Compound & Space group & System & lab value & Theory & Remark & Result \\
\hline
ordered Hf$_{0.5}$Zr$_{0.25}$Ti$_{0.25}$Se$_{2}$ & C2/m, No. 12 & - & - & DFT-LDA & - & density of states within about 0.4 eV of the Fermi level 0.205 states/eV per atom \\
CaCl$_{6}$Sn & R$\bar{3}$, No. 148 & - & - & HSE06 hybrid DFT & - & elastic constant C33 39.80 GPa; elastic constant C44 18.15 GPa; Poisson's ratio (Hill average) 0.224; longitudinal speed of sound in a polycrystal 3.444 km/s; transverse speed of sound in a polycrystal 2.054 km/s; elastic Debye temperature 224.9 K \\
Pb$_{7}$Se$_{3}$Te$_{4}$ & R$\bar{3}$m, No. 166 & R$\bar{3}$m ordering, 14% unlike pairs & - & MACE-MPA-0 (machine-learned potential) & - & volume 33.1 Å³/atom \\
MoS$_{2}$Se$_{4}$Ta$_{2}$ & P3m1, No. 156 & - & - & DFT-LDA & - & theoretical band gap 0.00 eV \\
AgAlAu & Cmmm, No. 65 & - & - & r2SCAN meta-GGA & - & density of states within about 0.4 eV of the Fermi level 0.229 states/eV per atom; energy relative to the Fmm2 order 19.18 meV/atom \\
TiFe3Cd2 & P4/mmm & - & - & PBEsol+DMFT & - & largest lasting moment of a d shell in the paramagnet 2.229 μB; largest instantaneous moment of a d shell 2.490 μB \\
Al$_{3}$Co$_{8}$Fe$_{4}$Si & Pm$\bar{3}$m, No. 221 & - & - & DFT (PBEsol) & - & volume 11.0 Å³/atom \\
AgBiSn & I4mm, No. 107 & - & - & rev-vdW-DF2 & - & volume 25.2 Å³/atom \\
layered CrLiO$_{2}$ & - & under uniaxial strain of -1.6% in the [0001] direction & - & DFT (PBEsol) & not the ground state & mean electron effective mass 1.14 m_e \\
Mo$_{5}$Ti & Cmmm, No. 65 & lattice fixed to that of HfMo$_{5}$ & - & vdW-DF3-opt1 & - & density of states within about 0.2 eV of the Fermi level 0.498 states/eV per atom \\
LiN$_{3}$ & R$\bar{3}$m, No. 166 & - & LiN3 (C2/m): highest zone-centre phonon = 2092 cm⁻¹ (infrared-active asymmetric azide stretch) & DFT (PBEsol) & without LO-TO splitting & highest zone-center phonon frequency 2277 cm-1 \\
CrIr2Te4 & C2/m & - & - & BLYP & - & density of states within about 0.2 eV of the Fermi level 0.448 states/eV per atom; spin polarisation near the Fermi level 49.10 %; largest spin moment on one atom 3.273 μB \\
Ga5AlB2N8 & P3m1 & at 12 GPa & - & HSE06 hybrid DFT & - & theoretical smallest direct gap 4.304 eV; hole mass (harmonic mean over directions) 0.680 m_e \\
ordered K$_{0.6}$Na$_{0.4}$Br & I4/mmm, No. 139 & lattice fixed to that of K$_{3}$In$_{2}$Br$_{5}$ & - & HSE06 hybrid DFT & - & theoretical band gap 5.03 eV \\
C6Cl4O2 & P21/c & +1.5% biaxial strain in the (001) plane & - & HSE06+D3 & - & longest distance from O to its first shell of neighbours 1.212 Å \\
O$_{2}$Sc & C2/m, No. 12 & biaxial ε$_{∥}$ = -2.4%, (001) plane & - & HSE06+BSE & - & binding energy of the lowest direct exciton 0.774 eV; energy of the lowest bright exciton 4.565 eV; refractive index at 589 nm with excitons 2.210 \\
Zr5Tl & Cmmm & +1.6% biaxial strain in the (010) plane & - & DFT (PBEsol) & - & density of states within about 0.2 eV of the Fermi level 1.165 states/eV per atom; energy relative to the unstrained cell 3.596 meV/atom; mean in-plane stress, positive in tension 1.562 GPa \\
Fe$_{5}$PdPt$_{2}$ & Imm2, No. 44 & - & - & optPBE-vdW & - & net magnetic moment 1.79 μB/atom \\
B$_{3}$CsS$_{5}$ & P1, No. 1 & under uniaxial strain of -1.5% in the [100] direction & - & HSE06 hybrid DFT & - & volume 24.0 Å³/atom \\
Ti2N2S & Cmc21 & - & - & GW (G₀W₀@r2SCAN) & doubtful: the step to a band edge, which was taken from another method's bands, may not hold here & theoretical band gap 2.67 eV \\
Ba$_{3}$O$_{5}$Pb & P$\bar{4}$3m, No. 215 & - & - & DFT (PBEsol) & - & formation energy -2.12 eV/atom \\
Ni2SiS4 & Fd-3m & - & - & r2SCAN meta-GGA & - & formation energy -0.41 eV/atom \\
Ni$_{3}$Ta & Pmmn, No. 59 & under uniaxial strain of -1% in the [100] direction & - & r2SCAN meta-GGA & - & density of states within about 0.2 eV of the Fermi level 0.589 states/eV per atom; energy relative to the unstrained cell 1.246 meV/atom; uniaxial stress, positive in tension -3.173 GPa \\
GaNiRu$_{2}$Zr$_{4}$ & R$\bar{3}$m, No. 166 & under uniaxial strain of +1.6% in the [0001] direction & - & r2SCAN meta-GGA & - & density of states within about 0.2 eV of the Fermi level 0.741 states/eV per atom; energy relative to the unstrained cell 1.367 meV/atom; uniaxial stress, positive in tension 1.558 GPa \\